First-principles data

* Hg2Zn3Se4Te in R3m, rhombohedral, 8 GPa: r2SCAN volume 23.7 Å³ per atom
* La2Co2RhNi in C2/m: MACE-MPA-0 (machine-learned potential) volume 17.2 Å³ per atom
* K2AuLiS2 in C2/m, monoclinic: r2SCAN+D3(BJ) volume 27.7 Å³ per atom
* Mg2Nb2O7 in C2/m: HISS+SOC volume 13.3 Å³ per atom
* CuAuC8N6 in Cm, monoclinic: r2SCAN+D3(BJ) (remark: doubtful: it relaxed to a cell whose proportions differ from the given one's by over 8%) volume 14.3 Å³ per atom
* HfPtSSe3 in P3m1, trigonal: r2SCAN+D3(BJ) volume 22.9 Å³ per atom
* HfSnS4 in Cm: r2SCAN+D3(BJ) volume 22.8 Å³ per atom
* NiCu2Al in F-43m, cubic: HSE06 volume 11.9 Å³ per atom
* L12 Ti3Al in Pm-3m, cubic: PBEsol volume 16.1 Å³ per atom [experiment: Ti3Al (P63/mmc): volume 16.72 Å³/atom (300 K, diffraction)]
* HgCN2 in P21/c, -3% biaxial strain in the (010) plane: r2SCAN+rVV10 volume 14.5 Å³ per atom [experiment: unstrained HgCN2 (P21/c): volume 15.25 Å³/atom (diffraction)]
* Mg2SiGeO6 in C2/m, monoclinic: r2SCAN volume 8.6 Å³ per atom
* Ge3Si in P-4m2, tetragonal: Tersoff (force field) volume 21.9 Å³ per atom